r2SCAN meta-GGA run on Mg10GeBi [C2], +2.4% biaxial strain in the (001) plane finished: density of states within about 0.4 eV of the Fermi energy = 0.411 states/eV per atom
SCAN run on BiRuAl2O6 [No. 146] finished: density of states within about 0.2 eV of the Fermi energy = 0.592 states/eV per atom, max. atomic spin moment m_s = 0.000 μ_B
PET-OMat-S (machine-learned potential) run on CsCl-type CaTl [Pm-3m], +1.12% shear strain between [001] and [110] (remark: without LO-TO splitting) finished: maximum zone-center phonon frequency (no LO-TO splitting) = 122 cm-1
DFT (PBE) run on rock-salt HfN [Fm-3m] finished: c44 = 118.2 GPa, Poisson's ratio (Voigt–Reuss–Hill average) = 0.257, longitudinal acoustic velocity (polycrystalline average) = 5.958 km s⁻¹, S-wave velocity of the polycrystalline material = 3.408 km s⁻¹, θ_D from elastic constants = 495.6 K; vs observed: C44 150 GPa (rock salt), Poisson's ratio 0.25 (cubic), Debye temperature 291 K (NaCl type, 298 K, diffraction, X-ray Debye-Waller factors)
DFT (PBEsol) run on Na2Cu2MoO6 [No. 5] finished: net spin moment = 0.00 μ_B/atom
r²SCAN+D3(BJ) run on Hf2ZrTiO8 [No. 82], +2.4% biaxial strain in (100), no Poisson relaxation finished: theoretical E_g = 3.83 eV
DFT (PBE) run on NiAgAl2 [No. 160], +3% biaxial strain in (0001), no Poisson relaxation finished: ⟨d_NN⟩ = 2.623 Å, d_min(Ni–first shell) = 2.444 Å, maximum first-shell bond length around nickel = 2.444 Å
PBEsol+D3 run on Ga3AlP4 [P3m1] finished: directionally averaged hole effective mass (harmonic mean) = 0.285 m₀
PBE+D3(BJ) run on LiNbNCl [No. 187], (0001) plane strained biaxially by +2.4% finished: density of states within about 0.2 eV of the Fermi energy = 0.558 states/eV per atom, elastic strain energy = 15.35 meV atom⁻¹, mean biaxial stress (tension positive) = 7.713 GPa
DFT (PBE) run on wurtzite zinc sulphide, (0001) plane strained biaxially by -1.2% finished: elastic strain energy = 2.853 meV atom⁻¹, mean biaxial stress (tension positive) = -1.778 GPa
SevenNet-0 (machine-learned potential) run on ScInN2 [No. 12] finished: Hill-averaged shear modulus G_H = 85.18 GPa, Young's modulus E in the Hill approximation = 219.3 GPa
GFN1-xTB (tight binding) run on W3S5Se, nanosheet finished: theoretical minimum direct band gap = 2.150 eV
SevenNet-l3i5 (machine-learned potential) run on Pt4GeSi [No. 26] finished: bulk modulus = 165 GPa
MACE-MPA-0 (machine-learned potential) run on LiNbO3-type zinc metastannate [No. 161], under uniaxial strain of -2% in the [11-20] direction finished: elastic strain energy = 2.991 meV atom⁻¹, uniaxial tensile stress (negative in compression) = -4.038 GPa
HSE06 hybrid DFT run on Sc2Cd3SnO8 [No. 8] finished: theoretical minimum direct band gap = 2.621 eV
HSE06@PBE run on Sb2O3 [Fdd2] finished: theoretical minimum direct band gap = 4.136 eV; vs observed: Sb2O3 (orthorhombic, Pccn): optical gap 3.3 eV
PBE+U run on Sr2Ca2Mn9O17 [No. 5] finished: cell volume per atom = 12.8 Å³/atom
DFT (PBEsol) run on CaAl2HfO6 [Imm2], on the lattice of SrAl2HfO6 finished: theoretical minimum direct band gap = 4.103 eV
DFT (PBEsol) run on HfSiO4 [F-43m], at 1.5 GPa finished: lattice parameter along the a axis = 8.165 Å, calculated density = 3.302 g/cm3, ⟨d_NN⟩ = 1.670 Å, mean distance between the hafnium site and the 4 closest atoms = 1.915 Å; vs observed: HfSiO4 (hafnon, I41/amd) at ambient pressure: density 6.976 g/cm³ (X-ray)
DFT (PBE) run on TiCoNi2Al2 [No. 38] finished: cell volume per atom = 12.7 Å³/atom
r2SCAN meta-GGA run on TaW3Mo3 [No. 8], (001) plane strained biaxially by +1% finished: density of states within about 0.2 eV of the Fermi energy = 0.402 states/eV per atom
revPBE run on LiCd3 [No. 194] finished: cell volume per atom = 20.2 Å³/atom
WC run on Li4Sr [P63/mmc] (remark: doubtful: it includes the strain energy of another functional's geometry) finished: formation energy per atom = -0.03 eV per atom
DFT-LDA run on wurtzite CdS [P63mc], +3% biaxial strain in the (0001) plane, other dimensions held finished: theoretical E_g = 1.05 eV; vs observed: unstrained CdS (P63mc): band gap 2.4 eV (bulk)
DFT-LDA run on tin tetrafluoride (SnF4) [No. 139], (001) plane strained biaxially by -0.8% finished: directionally averaged hole effective mass (harmonic mean) = 2.763 m₀, elastic strain energy = 2.308 meV atom⁻¹, mean biaxial stress (tension positive) = -2.756 GPa
DFT (PBE) run on TiRuO4 [Pmn21] finished: net spin moment = 0.03 μ_B/atom
DFT (PBEsol) run on B7P3Sb4 [No. 160] finished: cell volume per atom = 15.2 Å³/atom
PBE+U run on Ca2Fe2O5 [Cc] finished: cell volume per atom = 12.8 Å³/atom; vs observed: Ca2Fe2O5 (Pnma): volume 12.40 Å³/atom (diffraction)
HSE06 hybrid DFT run on Fe2SbTe [No. 187], under uniaxial strain of -0.8% in the [0001] direction finished: max. atomic spin moment m_s = 2.525 μ_B
DFT-LDA run on CaCeCuO4 [Aem2], -0.5% biaxial strain in the (001) plane finished: maximum first-shell bond length around calcium = 2.652 Å, strain along the (001) plane normal = 0.465 %
PET-OMat-S (machine-learned potential) run on CoNi2Cu [No. 12], (001) plane strained biaxially by -1% finished: elastic strain energy = 2.014 meV atom⁻¹, mean biaxial stress (tension positive) = -2.993 GPa
optB88-vdW run on ZrSi2O6 [No. 21], under uniaxial strain of +1% in the [100] direction finished: theoretical minimum direct band gap = 5.201 eV